PBEsol predicts that PtSn (P213) (on the lattice of RhSn) has a DOS within ~0.4 eV of EF of 0.373 states/eV per atom. MS-B86bl gives Al₃GeSr₂ (Pmm2) a calculated energy band gap of 0.00 eV. r²SCAN predicts that AlBi₂In₄Sb₃ (P1) has a Bi–neighbour distance averaged over the 4 closest atoms of 2.889 Å. HSEsol gives CGe₃Si₃Zr (Pmm2) a volume per atom of 19.2 Å³/atom. r²SCAN gives ScAu4 (I4/m) (+2.4% uniaxial strain along [110], other dimensions held) a calculated energy band gap of 0.00 eV. LDA gives CaF₆LaNa (P3) ((0001) in-plane biaxial strain of -1%) a volume per atom of 12.3 Å³/atom. PET-OMAD-S (machine-learned potential) gives Al₃CN₂Ti₆ (C2/m) an E_f of -1.11 eV atom⁻¹. PBEsol predicts that Ti5Te (Cmmm) (at 8 GPa) has a volume per atom of 16.1 Å³/atom. HISS gives Al₃GaO₁₂Y₄ (P-1) a hole effective mass (harmonic mean over directions) of 1.083 m0, a max. Γ phonon freq. (computed cell) of 754.6 cm⁻¹ and an alloy formation enthalpy from the Pnma parent compounds YGaO₃ and YAlO₃ of 4.276 meV per atom. LDA gives AgO₄Sr₂ (I4/mmm) a volume per atom of 14.0 Å³/atom. r²SCAN predicts that SSe₂Y₂ (Immm) ((100) in-plane biaxial strain of -3%) has a volume per atom of 26.6 Å³/atom. PBEsol predicts that Cd₃Te₅Zn₂ (I-4m2) has a hole effective mass (harmonic mean over directions) of 0.155 m0, an arithmetic mean of the Voigt and Reuss shear moduli of 17.14 GPa, an E_VRH of 45.57 GPa, a C11 of 71.52 GPa and a C12 of 24.17 GPa. HSEsol gives Hf3NbN3 (R3m) a DOS within ~0.2 eV of EF of 0.259 states/eV per atom. PBEsol predicts that Mn₅Os (Cmmm) (remark: doubtful) has a volume per atom of 11.3 Å³/atom. r²SCAN gives AgGaSTe (I2₁2₁2₁) a volume per atom of 25.7 Å³/atom. optB88-vdW gives Ca2CuO3 (Immm) (-3% uniaxial strain along [100]) a DOS within ~0.2 eV of EF of 0.121 states/eV per atom, a strain energy of 6.473 meV per atom and a tension-positive uniaxial stress of -5.554 GPa. r²SCAN predicts that Zn2Ga3AlO8 (R-3m) (-1.5% biaxial strain in the (0001) plane) has an ε⊥ (normal to the (0001) plane) of 0.982 %. HSE06 predicts that C16 Zr2Ni (I4/mcm) (+1.5% uniaxial strain along [110]) has a volume per atom of 18.3 Å³/atom. Experimentally, unstrained Zr2Ni (I4/mcm) has a volume of 18.47 Å³/atom (diffraction). PBEsol gives Th4SiGe3Se4 (C2/m) an E_f of -1.30 eV atom⁻¹. HSE06 gives Hf₂Ru (P-3m1) a lowest zone-center optical phonon frequency (negative if imaginary) of 77.56 cm⁻¹. r²SCAN gives GeSc₂Se (R-3m) a basal-plane ρλ of 45.24 10⁻¹⁶ Ω m² and a product of resistivity and electron mean free path along the c direction of 52.19 10⁻¹⁶ Ω m². DD-RSH-CAM gives Cd₂Pb₂SSe₃ (Pm) (+1.2% shear deformation between [001] and [010]) a calculated energy band gap of 0.97 eV. HSE06+BSE gives B₂GeMgO₆ (R-3) ((11-20) in-plane biaxial strain of +4.5%) a lowest direct exciton binding energy of 0.717 eV, a lowest bright exciton energy of 5.293 eV and a real part of the complex refractive index at 589 nm with excitonic effects of 1.850. LDA predicts that Cu₂GePd₃ (Cmmm) (remark: doubtful: it includes the strain energy of another functional's geometry) has an E_f of -0.31 eV atom⁻¹.